{"compound": "L10 NiCu", "method": "EAM (force field)", "remark": "without LO-TO splitting", "ω_max(Γ) [cm^-1]": 302}
{"compound": "rhombohedral Cd2AsBr", "space_group": "R3m", "method": "PBE+D3(BJ)", "remark": "without LO-TO splitting", "ω_max(Γ) [cm^-1]": 208}
{"compound": "monoclinic Hg4Zn4S5Se3", "space_group": "Cm", "method": "Stillinger-Weber (force field)", "remark": "without LO-TO splitting", "ω_max(Γ) [cm^-1]": 428}
{"compound": "orthorhombic strontium titanate", "space_group": "Amm2", "system": "+1.5% strain applied along the [001] axis", "method": "PBE", "remark": "without LO-TO splitting", "ω_max(Γ) [cm^-1]": 557, "observed": "unstrained SrTiO3 (cubic perovskite, Pm-3m): highest zone-centre phonon 546 cm⁻¹ (earlier experimental reports)"}
{"compound": "Ru3RhCo2Al6", "space_group": "Cmmm", "method": "PET-OMat-S (machine-learned potential)", "remark": "without LO-TO splitting", "ω_max(Γ) [cm^-1]": 401}
{"compound": "monoclinic TiSiN2O", "space_group": "Cc", "system": "+0.5% strain applied along the [001] axis", "method": "SevenNet-0 (machine-learned potential)", "remark": "without LO-TO splitting", "ω_max(Γ) [cm^-1]": 901}
{"compound": "tetragonal Sr2Zn3As2O2", "space_group": "I4/mmm", "method": "PBEsol", "remark": "without LO-TO splitting", "ω_max(Γ) [cm^-1]": 479}
{"compound": "hexagonal titanium diboride", "space_group": "P6/mmm", "system": "in the HfB2 lattice", "method": "PBEsol", "remark": "without LO-TO splitting", "ω_max(Γ) [cm^-1]": 770}
{"compound": "tetragonal LaLuAl2O6 (lanthanum lutetium aluminum oxide)", "space_group": "I-42m", "method": "PBEsol", "remark": "without LO-TO splitting", "ω_max(Γ) [cm^-1]": 758}
{"compound": "trigonal Hf2TiCN2", "space_group": "P-3m1", "method": "SevenNet-0 (machine-learned potential)", "remark": "without LO-TO splitting", "ω_max(Γ) [cm^-1]": 601}
{"compound": "PbSn3O8", "space_group": "Cmmm", "method": "PBE", "remark": "without LO-TO splitting", "ω_max(Γ) [cm^-1]": 678}
{"compound": "tetragonal PbAl2TiO6 (lead aluminum titanium oxide)", "space_group": "P4/mmm", "method": "SevenNet-l3i5 (machine-learned potential)", "remark": "without LO-TO splitting", "ω_max(Γ) [cm^-1]": 969}
{"compound": "monoclinic Na2CoGaO4 (sodium cobalt gallium oxide)", "space_group": "C2/m", "method": "r²SCAN", "remark": "without LO-TO splitting", "ω_max(Γ) [cm^-1]": 594}
{"compound": "tetragonal intermetallic CoAl3", "space_group": "P4/mmm", "method": "PBEsol", "remark": "without LO-TO splitting", "ω_max(Γ) [cm^-1]": 318}
{"compound": "LaInBi", "space_group": "I41md", "method": "SevenNet-0 (machine-learned potential)", "remark": "doubtful: it relaxed to a cell whose proportions differ from the given one's by over 8%; without LO-TO splitting", "ω_max(Γ) [cm^-1]": 95}
{"compound": "trigonal Bi4Sb2Te5Se", "space_group": "P3m1", "method": "SevenNet-0+D3(BJ) (machine-learned potential)", "remark": "without LO-TO splitting", "ω_max(Γ) [cm^-1]": 157}
{"compound": "MgZnO2", "space_group": "P4/mmm", "system": "+3% biaxial strain in the (001) plane, other dimensions held", "method": "LDA+U", "remark": "without LO-TO splitting", "ω_max(Γ) [cm^-1]": 507}
{"compound": "α-manganese sulfide", "space_group": "Fm-3m", "method": "PBEsol", "remark": "not the ground state; without LO-TO splitting", "ω_max(Γ) [cm^-1]": 263, "observed": "highest zone-centre phonon 185 cm⁻¹ (rock salt, infrared reflectance)"}
{"compound": "tetragonal nickel oxide", "space_group": "P42/mmc", "system": "-2% strain applied along the [100] axis", "method": "LDA", "remark": "without LO-TO splitting", "ω_max(Γ) [cm^-1]": 693, "observed": "unstrained NiO (R-3m): highest zone-centre phonon 398.6 cm⁻¹ (295 K, infrared reflectivity)"}
{"compound": "rhombohedral KNaBr3 (potassium sodium bromide)", "space_group": "R-3c", "method": "PET-OMat-S (machine-learned potential)", "remark": "without LO-TO splitting", "ω_max(Γ) [cm^-1]": 180}
{"compound": "monoclinic Ga3PAsSb", "space_group": "Cm", "method": "PET-OMat-S+D3(BJ) (machine-learned potential)", "remark": "without LO-TO splitting", "ω_max(Γ) [cm^-1]": 347}
{"compound": "hexagonal silver iodate", "space_group": "P63", "method": "MACE-MPA-0 (machine-learned potential)", "remark": "without LO-TO splitting", "ω_max(Γ) [cm^-1]": 708}
{"compound": "monoclinic Sr3Si2As4", "space_group": "C2/c", "method": "r²SCAN", "remark": "without LO-TO splitting", "ω_max(Γ) [cm^-1]": 471}
{"compound": "ordered Sn0.5Ge0.5O2", "system": "nanosheet, uniaxial Δa/a0 = +1.6%, with a the shortest lattice vector", "method": "PET-MAD-S 1.6 (machine-learned potential)", "remark": "without LO-TO splitting", "ω_max(Γ) [cm^-1]": 627}
{"compound": "tetragonal intermetallic MgLa6Al", "space_group": "P4/mmm", "method": "PBEsol", "remark": "without LO-TO splitting", "ω_max(Γ) [cm^-1]": 188}
{"compound": "TiCu", "space_group": "P-6m2", "method": "BLYP", "remark": "without LO-TO splitting", "ω_max(Γ) [cm^-1]": 237}
{"compound": "tetragonal Na2CaH2Cl2", "space_group": "P4/mmm", "method": "SevenNet-l3i5+D3(BJ) (machine-learned potential)", "remark": "without LO-TO splitting", "ω_max(Γ) [cm^-1]": 1671}
{"compound": "rhombohedral InAl2BSb4", "space_group": "R3m", "method": "PET-MAD-S 1.6 (machine-learned potential)", "remark": "without LO-TO splitting", "ω_max(Γ) [cm^-1]": 534}
{"compound": "monoclinic Cd6ZnS7 (cadmium zinc sulfide)", "space_group": "Cm", "method": "Stillinger-Weber (force field)", "remark": "without LO-TO splitting", "ω_max(Γ) [cm^-1]": 423}
{"compound": "trigonal AlMoN2 (aluminum molybdenum nitride)", "space_group": "P-3m1", "method": "PET-OMat-S (machine-learned potential)", "remark": "without LO-TO splitting", "ω_max(Γ) [cm^-1]": 723}
{"compound": "monoclinic HfCoNi2Si4 (hafnium cobalt nickel silicide)", "space_group": "Pm", "method": "SevenNet-l3i5 (machine-learned potential)", "remark": "without LO-TO splitting", "ω_max(Γ) [cm^-1]": 467}
{"compound": "rhombohedral KNbO3", "space_group": "R3m", "system": "+1.6% biaxial strain in the (0001) plane", "method": "r²SCAN", "remark": "without LO-TO splitting", "ω_max(Γ) [cm^-1]": 586, "observed": "unstrained KNbO3 (R3m): highest zone-centre phonon 600 cm⁻¹ (A1(TO) frequency)"}